{"compound": "rubidium nickel chloride (RbNiCl3)", "space_group": "P63/mmc", "lab value": "ordered moment 1.3 μB (for Ni, at a low temperature, by neutron scattering)", "method": "GGA-PBEsol", "highest spin magnetic moment among all atomic sites [μB]": 1.411}
{"compound": "Ba2SbVO6", "space_group": "P4/mmm", "method": "HSE", "highest spin magnetic moment among all atomic sites [μB]": 1.377}
{"compound": "cadmium chromium selenide spinel", "method": "r²SCAN", "highest spin magnetic moment among all atomic sites [μB]": 3.167}
{"compound": "LuAP (LuAlO3)", "space_group": "R3m", "system": "tin dopant on a lutetium site (SnLu), sublattice concentration 1/7", "method": "GGA-PBE", "highest spin magnetic moment among all atomic sites [μB]": 0.317}
{"compound": "TiVO3", "space_group": "R3c", "method": "GGA-PBE", "highest spin magnetic moment among all atomic sites [μB]": 1.252}
{"compound": "InAlO3", "space_group": "R32", "system": "nitrogen dopant on an oxygen site (NO) (next to 2 Al and 2 In), N doping level: 4.17%", "method": "GGA-PBEsol", "remark": "doubtful", "highest spin magnetic moment among all atomic sites [μB]": 0.461}
{"compound": "PbFCl-type BaFCl", "system": "sulfur dopant on a chlorine site (SCl), sublattice concentration 1/8", "method": "GGA-PBE", "remark": "doubtful", "highest spin magnetic moment among all atomic sites [μB]": 0.771}
{"compound": "CrPCl", "space_group": "P3m1", "system": "sheet, 4L", "method": "LDA", "highest spin magnetic moment among all atomic sites [μB]": 2.166}
{"compound": "InAlSb2", "space_group": "R3m", "system": "neutral aluminum monovacancy (VAl), 28-atom supercell", "method": "HSE", "highest spin magnetic moment among all atomic sites [μB]": 0.061}
{"compound": "Dy2TaNbO8", "space_group": "P2", "method": "PBEsol+U", "highest spin magnetic moment among all atomic sites [μB]": 4.937}
{"compound": "willemite-II silicon nitride", "system": "carbon dopant on a nitrogen site (CN), sublattice concentration 1/16", "method": "GGA-PBEsol", "highest spin magnetic moment among all atomic sites [μB]": 0.338}
{"compound": "La3VO6", "space_group": "P-62m", "method": "WC", "highest spin magnetic moment among all atomic sites [μB]": 1.686}
{"compound": "cubic lithium sulfide", "system": "neutral hydrogen interstitial (H_i), 48-atom supercell", "method": "HSE06@PBE", "remark": "doubtful: differences from other cells or methods may come from unequal k-meshes, smearings or other settings", "highest spin magnetic moment among all atomic sites [μB]": 0.191}
{"compound": "ScAlN2", "space_group": "P3m1", "system": "neutral aluminum self-interstitial (Al_i), 36-atom supercell", "method": "GGA-PBEsol", "highest spin magnetic moment among all atomic sites [μB]": 0.122}
{"compound": "VMo3Co4Si4", "space_group": "P-43m", "method": "GGA-PBE", "highest spin magnetic moment among all atomic sites [μB]": 0.506, "VCoSi–MoCoSi mixing energy (F-43m endmembers as reference) [meV/atom]": -1.652}
{"compound": "tetragonal germanium dioxide", "system": "nitrogen dopant on an oxygen site (NO), (001)-oriented, in-plane biaxial strain of -2%, 1 of 16 sites doped", "method": "GGA-PBEsol", "remark": "doubtful", "highest spin magnetic moment among all atomic sites [μB]": 0.588}